Calculated properties

Crystal; Symmetry; Method; Remark; Calculated band gap [eV]; lab value
CsIBr₂; P6₃/mmc, #194; HSE06+D3; -; 2.85; -
Sc₂RuIr; Fm3̄m, #225; r2SCAN; -; 0.00; -
Zr₄VSi₃; I4/mcm, #140; r2SCAN; -; 0.00; -
Zn₄B₆O₁₃; I4̄3m, #217; an optimally tuned hybrid with spin-orbit coupling; -; 7.08; band gap 5.82 eV (powder, absorption spectroscopy)
Na₂Sn₂O₃; I2₁3, #199; HSE06; -; 0.53; -
SmNi₂P₂; I4/mmm, #139; r2SCAN; 4f levels left out; 0.00; -
GaO; Imm2, #44; DD-r2SCANH with spin-orbit coupling; -; 3.82; -
Ag₂Mg₂CdTe₄; C2/m, #12; r2SCAN+rVV10; -; 0.63; -
2H-WTe₂; P6₃/mmc, #194; r2SCAN+rVV10; -; 0.97; WTe2 (1T', 6-layer polytype): band gap 0.06 eV (quantum spin Hall monolayer on bilayer graphene/6H-SiC, ARPES)
SnTaO₃N; Amm2, #38; HSE06; -; 2.62; -
PbSn2O6; P42/mnm; r2SCAN; -; 0.66; -
AlIrTeO₆; P4₂nm, #102; HSE06; -; 1.98; -
NaLiSn₂Te₃; R3m, #160; HSEsol; -; 1.24; -
La₂TiNbO₃N₃; R3, #146; HSE06; -; 2.43; -
Cd3ZnSe4; P-43m; HSEsol; -; 1.59; -
Ni₃In₂Sn; P6/mmm, #191; r2SCAN; -; 0.00; -